First-principles data

Fe2PtNi2 in #8, -1.5% biaxial strain parallel to (001) | DFT-PBEsol | volume: 11.7 Å³/atom
SnSiO4 in #65, -1.5% biaxial strain parallel to (001) | DFT-PBEsol | volume: 9.8 Å³/atom
anti-Ruddlesden-Popper Ca4Sb2O in #139, -2% biaxial strain parallel to (001) | DFT-r2SCAN | energy relative to the unstrained cell: 8.456 meV/atom | mean in-plane stress, positive in tension: -2.671 GPa
TaNbCN in #25 | DFT-PBE | lattice constant a: 2.873 Å | lattice constant b: 3.013 Å | lattice constant c: 5.193 Å | density: 11.07 g/cm³ | mean distance to the nearest neighbour: 2.248 Å
Cd3MnO4 in #221, -4.5% uniaxial deformation along [001] | DFT-PBE | net moment: 0.00 μB/atom
Ge5SnN8 in Pm | PET-MAD-S 1.6 (machine-learned potential) | volume: 13.0 Å³/atom
GaP in #166 | DFT (LDA) | volume: 19.8 Å³/atom; vs observed: GaP (F-43m): volume = 20.24 Å³/atom (diffraction)
MgZnTe2 in #115, +2% biaxial strain parallel to (001) | DFT-PBEsol | volume: 31.1 Å³/atom
Mg2CdZn3O6 in #47, +0.8% biaxial strain parallel to (001) | DFT-r2SCAN | energy relative to the unstrained cell: 1.321 meV/atom | mean in-plane stress, positive in tension: 2.640 GPa
Al2TaNbO8 in #8 | DFT-PBE | shortest distance from O to its first shell of neighbours: 1.787 Å | longest distance from O to its first shell of neighbours: 2.195 Å
TiWO5 in #51 | DFT-PBE | mean electron mass: 0.47 m_e
delta-GaSe in P63mc, +0.5% uniaxial strain along [11-20] | MACE-MPA-0+D3(BJ) (machine-learned potential) | volume: 24.8 Å³/atom; vs observed: unstrained GaSe (P63mc): volume = 24.41 Å³/atom (diffraction)
Mn2AlP2 in #65 | DFT-PBEsol | net moment: 0.78 μB/atom
norsethite BaMgC2O6 in #166, +1.5% biaxial strain parallel to (10-10) | PBE+D3 (remark: doubtful) | hole mass (harmonic mean over directions): 1.933 m_e
V6PtPd in #123, +1% biaxial strain parallel to (001) | DFT-r2SCAN | density of states within about 0.2 eV of the Fermi level: 1.256 states/eV per atom
Sn2SSe3 in #6, +1.6% uniaxial deformation along [001] | PBE+D3(BJ) | energy relative to the unstrained cell: 1.764 meV/atom | uniaxial stress, positive in tension: 1.477 GPa
BaPbTi2O6 in #25, +1.6% biaxial strain parallel to (010) | DFT-PBEsol (remark: doubtful) | hole mass (harmonic mean over directions): 1.117 m_e
GaAlNSb in P3m1 | DFT-r2SCAN (remark: doubtful) | mean Fermi velocity: 8.701 10⁵ m/s
CoCuAl3 in #156, +2% (11-20) biaxial strain, out-of-plane dimension fixed | CHGNet 0.3.0 (machine-learned potential) | energy relative to the unstrained cell: 7.568 meV/atom | mean in-plane stress, positive in tension: 4.179 GPa
LuCu6Al6 in #71, -1.6% biaxial strain parallel to (001) | PET-OMat-S (machine-learned potential) | energy relative to the unstrained cell: 5.542 meV/atom | mean in-plane stress, positive in tension: -3.964 GPa
Cs2Sn2Cl3Br3 in P-4m2 | PET-OMat-S (machine-learned potential) | volume: 38.6 Å³/atom
RhAsF in #156, at 2 gigapascals | r2SCAN+rVV10 | density of states within about 0.2 eV of the Fermi level: 0.766 states/eV per atom | mean Fermi velocity: 2.556 10⁵ m/s
GaAlSb2 in #115 | PET-OMAD-S+D3(BJ) (machine-learned potential) | volume: 27.9 Å³/atom
TaSi5C6 in #157 | GFN1-xTB (tight binding) | density of states within about 0.4 eV of the Fermi level: 0.359 states/eV per atom | shear modulus (Hill average): 81.45 GPa | Young's modulus (Hill average): 213.4 GPa | elastic constant C11: 294.6 GPa | elastic constant C12: 141.4 GPa | elastic constant C13: 112.8 GPa
Ca2AsCl in #156, -1.5% biaxial strain parallel to (0001) | GW (G₀W₀@PBE) | theoretical smallest direct gap: 2.473 eV
high quartz (SiO2), +1% biaxial strain parallel to (0001) | DFT-PBE | volume: 14.1 Å³/atom; vs observed: unstrained SiO2 (P6222): volume = 13.23 Å³/atom (diffraction)
KYTi2O6 in #38 | DFT-r2SCAN | energy of formation: -3.33 eV/atom
hcp Hf in P63/mmc, at 4.5 GPa | DFT-PBEsol | change in volume: -3.614 %
HfSiO4 in #109 | DFT-PBEsol | density: 7.395 g/cm³ | mean distance to the nearest neighbour: 1.808 Å | lattice constant a: 6.381 Å | lattice constant c: 5.968 Å | mean distance from the Hf site to its 6 nearest neighbours: 2.050 Å; vs observed: HfSiO4 (hafnon, zircon type, I41/amd): density = 7 g/cm³
Nb9Mn2Ni2Ge in #140 | DFT-PBE | energy of formation: -0.15 eV/atom
MnO in #166 | DFT-PBE (remark: doubtful: it includes the strain energy of another functional's geometry) | energy of formation: -1.55 eV/atom; vs observed: MnO (cubic, Fm-3m): formation enthalpy = -385 kJ/mol (298 K)
Ta2Se5 in #65 | DFT-PBEsol | density of states within about 0.2 eV of the Fermi level: 0.582 states/eV per atom